1. monoclinic Ca₅(BO₃)₃F [Cm]: AM05 cell volume per atom 12.6 A^3/atom; vs experiment: volume = 12.59 Å³/atom (diffraction)
2. SrGa2O4 [P21/c]: BLYP cell volume per atom 15.4 A^3/atom; vs experiment: volume = 14.42 Å³/atom (diffraction)